{"formula": "orthorhombic ZnSb", "sg": "Pbca", "experimental value": "a = 6.162 Å (orthorhombic ZnSb, single crystal, 9 K, single-crystal XRD, on the paper's own axes)", "xc": "GGA-PBEsol", "a [Å]": 6.152, "cell length b [Å]": 7.670, "c-axis length [Å]": 8.058}
{"formula": "delafossite CuAlO2", "sg": "R-3m", "experimental value": "static permittivity 5.5 (single crystal, along c, polarized infrared reflectance)", "xc": "PBE+D3", "static dielectric constant ε0": 9.6}
{"formula": "phenacite (Be2SiO4)", "experimental value": "volume 8.82 Å³/atom (diffraction)", "xc": "revPBE", "V/N [Å^3/atom]": 9.2}
{"formula": "Tl4PbTe3", "sg": "I4/mcm", "case": "geometry: r2SCAN-rVV10", "experimental value": "band gap 0.19 eV (tetragonal, single crystal, ellipsometry / UV-vis diffuse reflectance)", "xc": "G0W0 from HSE06", "calculated Eg^dir [eV]": 0.60}
{"formula": "chalcopyrite LiInTe2", "experimental value": "a = 6.419, c = 12.486 Å (tetragonal)", "xc": "GGA-PBEsol", "a [Å]": 6.456, "c-axis length [Å]": 12.591}
{"formula": "delafossite CuInO2", "sg": "R-3m", "xc": "HSEsol", "remark": "the highest of several in any direction", "νLO(Γ) [cm⁻¹]": 744}
{"formula": "K2Hg(CN)4", "sg": "Fd-3m", "xc": "HSE06+D3", "calculated Eg^dir [eV]": 7.56}
{"formula": "matlockite-type PbBrF", "xc": "GGA-PBE", "C33 [GPa]": 4.5, "C44 [GPa]": 8.8, "C66 [GPa]": 21.7}
{"formula": "PdCrO2 delafossite", "xc": "rev-vdW-DF2", "isotropic shear modulus [GPa]": 63.4, "Young's modulus of a randomly oriented polycrystal [GPa]": 170, "polycrystalline Poisson's ratio ν": 0.339, "C11 [GPa]": 218, "C12 [GPa]": 99.9, "C13 [GPa]": 144}
{"formula": "V", "sg": "Im-3m", "xc": "rev-vdW-DF2", "magnetic moment [Bohr magnetons per atom]": 0.00}
{"formula": "Na2Ti2As2O", "sg": "I4/mmm", "xc": "revPBE+D3", "V/N [Å^3/atom]": 17.0}
{"formula": "Pb3O4", "sg": "P42/mbc", "experimental value": "a = 8.815, c = 6.565 Å (minium)", "xc": "GGA-PBE", "a [Å]": 9.040, "c-axis length [Å]": 6.775}